Zr2MnRh, (110)-oriented slab, thickness: approx. 11 Å
functional: hybrid DFT (HSE06)
remark: doubtful
work function: 3.98 eV

CuSn4 (P4/nbm), (100) surface, 6.3 Å film
functional: HSEsol+SOC
calculated band gap: 0.00 eV

CaBSi (P-6m2), (11-20) face, film thickness 10.6 Å
functional: PET-OMat-S (machine-learned potential)
surface energy: 1.35 J/m2

In3GaTeSe3 (Pm), sheet, 2 layers
functional: HSE06+D3(BJ)
calculated band gap: 1.83 eV

Cs3NaS2 (P-4m2)
functional: BEEF-vdW
volume: 42.7 Å³/atom

MgAg6Al (P4/mmm), Vac_Ag× defect (site 1 of 2), 32 atoms/cell
functional: r2SCAN+D3(BJ)-ATM
density of states within about 0.4 eV of the Fermi level: 0.285 states/eV per atom

ZrVMo2N4 (P2/m)
functional: PBEsol+DMFT
largest lasting moment of a d shell in the paramagnet: 0.288 μB
largest instantaneous moment of a d shell: 1.734 μB
mass enhancement of the quasiparticles: 1.253

Mg3La, (0001) film, about 8 Å thick, with Sc for the outermost La
functional: DFT (PBEsol)
mean distance to the nearest neighbour: 3.155 Å
height between the outermost atoms: 5.192 Å
distance from a replaced site to the nearest atom of the rest of the film: 3.052 Å

AlB2-type TaB2, (11-20) face, film thickness 9.3 Å
functional: DFT (r2SCAN)
work function: 4.75 eV
measured: TaB2 (P6/mmm): work function = 4.09 eV (298 K)

Sc4Ge2Sb (I-42d), Al_Ge defect, substitution level 1/8
functional: SCAN
density of states within about 0.4 eV of the Fermi level: 0.698 states/eV per atom

NpI3 (P63/m)
functional: DFT (PBEsol)
remark: not the ground state
energy of formation: -0.97 eV/atom
measured: NpI3 (Cmcm): formation enthalpy = -512.4 kJ/mol, or -1.3277 eV/atom (single crystal, 298 K)

MgSnO2 (Ama2)
functional: optB86b-vdW
remark: doubtful: it includes the strain energy of another functional's geometry
energy of formation: -1.97 eV/atom

TaIrRh (P63/mmc), (10-10) surface, 3.8 Å film
functional: DFT (r2SCAN)
mean distance to the nearest neighbour: 2.420 Å
distance between the film's outermost nuclei: 2.675 Å
shortest distance between two atoms: 2.265 Å

Ta2GaC MAX phase (P63/mmc), Re substituting for Ta, 1 in 16
functional: r2SCAN+SOC
substitution energy: 1.87 eV

SrIr2Si2, (100) film, about 8 Å thick (on the ordered crystal's own axes)
functional: DFT (r2SCAN)
work function: 3.75 eV

Mg4IrRhGe2 (P-6m2)
functional: r2SCAN+SOC
remark: doubtful: it includes the strain energy of another functional's geometry
energy of formation: -0.52 eV/atom

AgNCO (Cmcm), Na substituting for Ag, 25% Na
functional: HSE06+D3(BJ)
calculated widest gap near the Fermi level: 4.269 eV
calculated gap between filled and empty levels: 4.269 eV
measured: undoped AgNCO (Cmcm): optical gap = 4.0 eV (optical)

Ti2VC3 (I4/mmm)
functional: DFT (r2SCAN)
density of states within about 0.4 eV of the Fermi level: 0.347 states/eV per atom

YAuSi (P31m)
functional: r2SCAN+D3(BJ)+SOC
density of states within about 0.4 eV of the Fermi level: 0.188 states/eV per atom

Ta2NbW3C6 (Cm), Vac_Ta× defect (site 2 of 2), 24 atoms per supercell, pure elements as reference
functional: PET-OMAD-S (machine-learned potential)
defect formation energy: 6.59 eV

Hf8C2N3 (C2/m), (100) surface, 10.5 Å film
functional: r2SCAN+SOC
remark: doubtful: it includes the strain energy of another functional's geometry
surface energy: 3.01 J/m2

NaLi2Nb3Rh3In3 (Imm2)
functional: SevenNet-l3i5 (machine-learned potential)
shear modulus (Hill average): 18.54 GPa
Young's modulus (Hill average): 53.52 GPa
highest zone-centre vibration of the computed cell: 394.2 cm⁻¹
energy of mixing from LiNbRhIn and NaNbRhIn in the F-43m structure: -10.45 meV/atom
Poisson's ratio (Hill average): 0.444
longitudinal speed of sound in a polycrystal: 4.768 km/s

Nb4V2C3 (P31m), (10-10) surface, 9.1 Å film
functional: DFT (PBEsol)
density of states within about 0.2 eV of the Fermi level: 0.690 states/eV per atom

SrGe2 (R-3m)
functional: optPBE-vdW
calculated band gap: 0.00 eV